Simulation summary

Ga2S3 [Imm2], (110) surface, 13.7 Å film / DFT-r2SCAN / valence band maximum below the vacuum level: 6.71 eV
galena (lead(II) sulfide) [Fm-3m], (110) face, 10.4 Å film / DFT-PBEsol / average nearest-neighbor distance ⟨dNN⟩: 2.832 Å / slab thickness d between the centres of the outermost atoms: 8.126 Å / shortest nearest-neighbor distance: 2.801 Å
Nb2SiN [Amm2] / DFT-r2SCAN / density of states N(E) averaged over approximately EF ± 0.4 eV: 0.421 states/eV per atom
(110) CuAu-type NiPt surface, 3.8 Å film / LDA (VWN) / density of states N(E) averaged over approximately EF ± 0.2 eV: 1.784 states/eV per atom / near-EF spin polarization: -50.28 % / maximum local spin moment: 0.799 μB
gold, neutral vacancy, 27-atom cell, from the pure elements / MACE-MPA-0 (machine-learned potential) / defect formation energy: 0.45 eV [measured: Au (Fm-3m): vacancy formation energy 0.97 eV (mean of at least ten determinations)]
Cd10Hg2SeSTe10 [P1] / optB88-vdW (remark: doubtful: the gap is so narrow that the bands may be inverted) / electron effective mass: 0.03 m0
(11-20) CdZn3O4 surface [P3m1], 4.9 Å film / PBE+D3(BJ) / calculated E_gap: 1.38 eV [measured: CdZn3O4 (alloy, P63mc): band gap 2.46 eV (film, near-band-edge luminescence)]
GaAl7P8 [R3m], neutral P vacancy defect (site 8 of 8), 48-atom cell / DFT-PBEsol / average displacement of first-nearest-neighbor atoms away from the defect site: -0.244 Å / maximum atomic displacement in the host lattice: 0.410 Å
TaW3Se8 [P-6m2], neutral W vacancy defect (site 1 of 2), 36-atom cell, from the pure elements / PET-OMAD-S (machine-learned potential) (remark: doubtful: it includes the strain energy of another functional's geometry) / defect formation energy: 4.38 eV
ZrTaSnS6 [Cm], sheet, 1 layer / DFT (LDA) / work function Φ: 5.88 eV
scheelite-type bismuth(III) arsenate / DFT-HSE06 / calculated E_gap: 4.16 eV
Al2TaNbO8 [Cm] / MACE-MPA-0+D3(BJ) (machine-learned potential) / G_VRH: 73.60 GPa / VRH Young's modulus: 193.3 GPa / Hill-averaged Poisson ratio: 0.314 / speed of sound (longitudinal, polycrystalline): 7.197 km/s / transverse elastic wave velocity in the polycrystal: 3.751 km/s / Debye temperature from elastic constants: 544.9 K
ZrSiN2O [Cc], (010) surface, 8.6 Å film / DFT-PBE / E_surf: 1.43 J/m^2
3R-niobium disulphide, sheet, 1 layer / DFT-PBEsol (remark: doubtful: it includes the strain energy of another functional's geometry) / formation energy from the elements: -1.12 eV atom⁻¹
ScGaIn2O6 [R3] / DFT-PBE / formation energy from the elements: -2.09 eV atom⁻¹
PbSiGe2 [P-4m2], neutral Ge vacancy, 32-atom cell, from the pure elements / DFT-PBEsol / defect formation energy: 1.12 eV
Y2InAlO6 [R3] / DFT-r2SCAN / V/N: 12.0 Å^3/atom
MgCdGa4O8 [R3m] / WC / electron effective mass: 0.21 m0
(100) magnesium metasilicate surface [C2/m], 5.2 Å film / DFT-PBE / calculated Eg (direct): 2.833 eV [measured: bulk MgSiO3 (enstatite, Pbca): band gap 8.8 eV (300 K, normal-incidence specular reflectance)]
rock-salt PbTe [Fm-3m], (001) surface, 9.7 Å film / DFT-HSE06 / calculated Eg (direct): 1.210 eV [measured: bulk PbTe (rocksalt, Fm-3m): smallest direct gap 0.32 eV (300 K, direct)]
SnGe [Pmma], neutral Sn vacancy defect, 32-atom cell, Ge-rich / SevenNet-l3i5 (machine-learned potential) / defect formation energy: 1.05 eV
TiS, (10-10) film, about 8 Å thick, with Se for the outermost S / DFT-r2SCAN / net magnetization: 0.33 μ_B/atom
MgZnGe2O6 [C2/c] / DFT-PBEsol / energy of mixing ΔE_mix (reference states: MgGeO3 and ZnGeO3, both in space group C2/c): -2.246 meV per atom
Hf2ZrVTiN5 [Imm2] / PET-OMat-S (machine-learned potential) / G_VRH: 98.10 GPa / VRH Young's modulus: 259.2 GPa / highest phonon frequency at q = 0 for the cell used in the calculation: 559.2 1/cm / energy of mixing ΔE_mix (reference states: Hf2Zr2TiN5 and Hf2V2TiN5, both in space group Immm): 6.192 meV per atom / Hill-averaged Poisson ratio: 0.321 / speed of sound (longitudinal, polycrystalline): 6.297 km/s